Computed values

formula, symmetry, system, experimental value, method, remark, result
hexagonal SrSb2O(BO3)2, P63/m, -, -, r2SCAN+rVV10, -, volume 13.0 Å³/atom
rhombohedral Ca4PdO6, R-3c, -, -, r2SCAN, -, density 4.33 g/cm³; energy above competing phases -2 meV/atom; cohesive energy 5.22 eV/atom
tetragonal Ba4Bi2O, I4mm, -, -, "HSE06, with r2SCAN's spin-orbit correction", -, calculated band gap in the photodiode 0.55 eV
orthorhombic V4W3Al, Pmmm, -, -, PBEsol, -, shear modulus 83 GPa; Young's modulus 223 GPa
tetragonal RaMn2P2, I4/mmm, -, -, r2SCAN, -, free path beyond which half of the heat is carried at 300 K by the Boltzmann equation in r2SCAN 31.7 nm; share of the heat-carrying phonons' scattering that is by four-phonon collisions at 300 K by the Boltzmann equation in r2SCAN 9.5 %
tetragonal Cu2HgGeTe4, I-4, temperature: 300, -, Boltzmann equation in r2SCAN+rVV10, without scattering by electrons, mean lattice thermal conductivity in r2SCAN with dispersion forces at 300 K 2.24 W/(m K); lattice thermal conductivity in its worst direction at 300 K by the Boltzmann equation in r2SCAN 2.01 W/(m K); ratio of the best direction's lattice thermal conductivity to the worst's at 300 K by the Boltzmann equation in r2SCAN 1.17
cubic Ca6HfO8, Fm-3m, -, -, r2SCAN, -, lattice thermal conductivity in its best direction at 300 K by the Boltzmann equation in r2SCAN 7.56 W/(m K)
orthorhombic BaCaGe, Pnma, (001) surface, -, r2SCAN, -, surface energy 0.61 J/m2
rhombohedral ZnPtO3, R-3, -, -, r2SCAN+rVV10, -, volume 10.7 Å³/atom
hexagonal Mg2Mn3Al, P63/mmc, -, -, r2SCAN, -, largest atomic moment 3.67 μB; magnetisation 0.00 T; size of the spin polarisation at Fermi level 0.00 %; lead of parallel spins over the best other order -115 meV per magnetic atom
orthorhombic MgCoNi, Imma, -, -, revTPSS, -, energy of formation -0.02 eV/atom
monoclinic LiCaAlN2, P21/c, -, -, r2SCANh, -, net moment 0.00 μB/atom
LiCa3Zr3TaO12, P21, -, -, r2SCAN, -, volume 12.5 Å³/atom
β-B2O3, Cmc21, "temperature: 300, grain: 20", -, "Boltzmann equation in PET-MAD, on a structure that the potential relaxed and DFT didn't", -, mean lattice thermal conductivity in grains of 20 nm at 300 K by the Boltzmann equation in a learned potential 20.44 W/(m K)
triclinic Ag2CrF8, P-1, -, -, r2SCAN, -, energy of formation -1.95 eV/atom
cubic Mg2Ge, -, -, thermal conductivity = 6.6 W/(m K) (300 K), r2SCAN, -, lattice thermal conductivity in its best direction at 300 K by the Boltzmann equation in r2SCAN 10.14 W/(m K); mean lattice thermal conductivity with one isotope of each element at 300 K by the Boltzmann equation in r2SCAN 10.85 W/(m K); share of the heat-carrying phonons' scattering that is by four-phonon collisions at 300 K by the Boltzmann equation in r2SCAN 7.9 %; free path beyond which half of the heat is carried at 300 K by the Boltzmann equation in r2SCAN 14.6 nm; lattice thermal conductivity along a at 300 K by the Boltzmann equation in r2SCAN 10.14 W/(m K); lattice thermal conductivity along b at 300 K by the Boltzmann equation in r2SCAN 10.14 W/(m K)
Tb2SeS2, Immm, -, -, r2SCAN, -, bulk modulus 56 GPa
tetragonal Ni12Pt3Al, P4/mmm, -, -, r2SCAN, -, energy of formation -0.16 eV/atom
Mg2GeSiN4, Pc, -, -, r2SCAN, -, "density-of-states mass of the electrons 0.31 mₑ; density-of-states mass of the holes 2.30 mₑ; electrons' least distance to the next band, among the states near their edge 1.82 eV; electron mass in the lightest direction 0.31 mₑ; electron mass in the heaviest direction 0.33 mₑ; distance from the electrons' edge to the other spin's 0.00 eV"
chalcopyrite LiGaTe2, I-42d, -, "band gap = 2.41 eV (chalcopyrite, single crystal, 298 K)", r2SCAN+rVV10, -, calculated least direct gap 2.18 eV
Sc4Zn3In, R-3m, -, -, r2SCAN, -, energy of formation -0.44 eV/atom
monoclinic Dy6Pt2O, P21/c, -, -, r2SCAN, -, shear modulus 26 GPa; Young's modulus 69 GPa
Cu2ZnGeTe4, I-42m, (111) surface, -, r2SCAN+rVV10, -, surface energy 0.55 J/m2
trigonal Ti4InAlN2, P-3m1, -, -, r2SCAN, -, shear modulus 117 GPa; Young's modulus 282 GPa